HSE gives orthorhombic Pb2SeTe (Pmmn, #59) a theoretical maximum gap around the Fermi energy of 0.440 eV and a theoretical occupied-unoccupied gap of 0.440 eV. Experiment gives PbSe0.5Te0.5 (alloy, Fm-3m) a band gap of 0.3 eV (300 K, optical gap).

rev-vdW-DF2 gives monoclinic Cu2Al2Se3Te (C2, #5) a theoretical maximum gap around the Fermi energy of 0.819 eV and a theoretical occupied-unoccupied gap of 0.819 eV.

HSE predicts that Cl substituting for P in zinc-blende AlP (F-43m) (1 in 27) (remark: doubtful) has a theoretical maximum gap around the Fermi energy of 2.214 eV. In the lab, undoped AlP (cubic, F-43m) shows a band gap of 2.42 eV.

HSE predicts that manganese-site aluminum (AlMn) in triclinic MnBiAsO5 (P-1, #2) (1 in every 4 substituted) (remark: doubtful) has a theoretical maximum gap around the Fermi energy of 2.579 eV and a total magnetization of the cell of 4.003 μ_B.

GGA-PBEsol gives vanadium-site cadmium (Cd_V) in scheelite-type ScVO4 (I4_1/a, #88) (1 in every 4 substituted) (remark: doubtful) a theoretical maximum gap around the Fermi energy of 1.213 eV. Experiment gives undoped ScVO4 (I41/amd) an optical gap of 3.49 eV (77 K, lowest band of the luminescence excitation spectrum).

RS-DDH predicts that niobium-site tantalum (TaNb) (6-fold site) in tetragonal CsSr2Nb3O10 (P4/mmm, #123) (1 in every 6 substituted) has a theoretical maximum gap around the Fermi energy of 3.979 eV and a theoretical occupied-unoccupied gap of 3.979 eV.

r²SCAN predicts that sulfur-site antimony (SbS) in hexagonal CsIrS2 (P6_3/mmc, #194) (1 in every 16 substituted) (remark: doubtful: the moment doesn't fit the electron count, so bands are partly filled on this k-mesh) has a theoretical maximum gap around the Fermi energy of 1.033 eV and a theoretical occupied-unoccupied gap of 0.000 eV.

HISS predicts that a neutral F vacancy in K2NiF6 (Fm-3m) (36-atom cell) has a theoretical maximum gap around the Fermi energy of 4.301 eV, a theoretical occupied-unoccupied gap of 4.301 eV, a total magnetization of the cell of 1 μ_B and a max. atomic spin moment m_s of 0.842 μ_B.

HSE predicts that As substituting for Se in a sheet of Bi2S2Se (1 in 7) has a theoretical maximum gap around the Fermi energy of 1.051 eV, a theoretical occupied-unoccupied gap of 0.336 eV, a total magnetization of the cell of 1 μ_B and a max. atomic spin moment m_s of 0.372 μ_B.

HSE predicts that orthorhombic MgCd4Zn2Te7 (Imm2, #44) has a theoretical maximum gap around the Fermi energy of 1.788 eV and a theoretical occupied-unoccupied gap of 1.788 eV.

HSE predicts that Cd3Se2Te (P31m) has a theoretical maximum gap around the Fermi energy of 1.300 eV and a theoretical occupied-unoccupied gap of 1.300 eV.

HSE gives antimony-site zinc (ZnSb) (site 3 of 3) in trigonal ScGeSb3Te7 (P3m1, #156) (1 in every 9 substituted) a theoretical maximum gap around the Fermi energy of 0.565 eV and a theoretical occupied-unoccupied gap of 0.000 eV.

HSE predicts that CaAl2Te4 (I422) has a theoretical maximum gap around the Fermi energy of 2.080 eV and a theoretical occupied-unoccupied gap of 2.080 eV.

optB88-vdW gives mercury-site indium (InHg) (site 2 of 2) in monoclinic MgCdHgS3 (Cm, #8) (1 in every 4 substituted) a theoretical maximum gap around the Fermi energy of 0.940 eV and a theoretical occupied-unoccupied gap of 0.000 eV.

HSE predicts that tetragonal CsZn4P3 (P4/mmm, #123) has a theoretical maximum gap around the Fermi energy of 0.881 eV and a theoretical occupied-unoccupied gap of 0.881 eV.

HSE gives a neutral arsenic-on-aluminum antisite (AsAl) (next to 1 As and 3 P) in monoclinic In4Al4P3As5 (Cm, #8) (32 atoms per supercell) a theoretical maximum gap around the Fermi energy of 0.692 eV and a theoretical occupied-unoccupied gap of 0.692 eV.

HSE predicts that a neutral sodium vacancy (VNa) (site 2 of 2) in rhombohedral Na2YInI6 (R3, #146) (30 atoms per supercell) has a theoretical maximum gap around the Fermi energy of 2.153 eV, a theoretical occupied-unoccupied gap of 0.502 eV, a total magnetization of the cell of 1 μ_B and a max. atomic spin moment m_s of 0.347 μ_B.

HSE gives ferroelectric RbH2PO4 (Fdd2) a theoretical maximum gap around the Fermi energy of 7.158 eV and a theoretical occupied-unoccupied gap of 7.158 eV.

DD-RSH-CAM predicts that monoclinic PbGeP2O8 (C2/c, #15) has a theoretical maximum gap around the Fermi energy of 7.709 eV and a theoretical occupied-unoccupied gap of 7.709 eV.

RS-DDH predicts that P substituting for O in SrCu2O2 (I41/amd) (1 in 20) has a theoretical maximum gap around the Fermi energy of 1.437 eV, a theoretical occupied-unoccupied gap of 1.413 eV, a total magnetization of the cell of 1 μ_B and a max. atomic spin moment m_s of 0.214 μ_B. In the lab, undoped SrCu2O2 (tetragonal, I41/amd) shows an optical gap of 3.3 eV (direct, approximate).

HSE gives orthorhombic Hf8AgAu7In8 (Fmm2, #42) (dopants close together) a theoretical maximum gap around the Fermi energy of 0.465 eV, a theoretical occupied-unoccupied gap of 0.465 eV and an E_int of the pair (< 0 for attraction) of -0.001 eV.

r²SCAN gives nitrogen-site chlorine (ClN) in layered hexagonal MgMoN2 (1 in every 16 substituted) a theoretical maximum gap around the Fermi energy of 0.296 eV and a theoretical occupied-unoccupied gap of 0.000 eV.

HSE predicts that cesium-site thallium (TlCs) in triclinic CsHIF7 (P-1, #2) (1 in every 4 substituted) has a theoretical maximum gap around the Fermi energy of 6.441 eV and a theoretical occupied-unoccupied gap of 6.441 eV.

PBE0 predicts that tetragonal Sr5Bi2O2 (P4/mmm, #123) has a theoretical maximum gap around the Fermi energy of 1.889 eV and a theoretical occupied-unoccupied gap of 1.889 eV.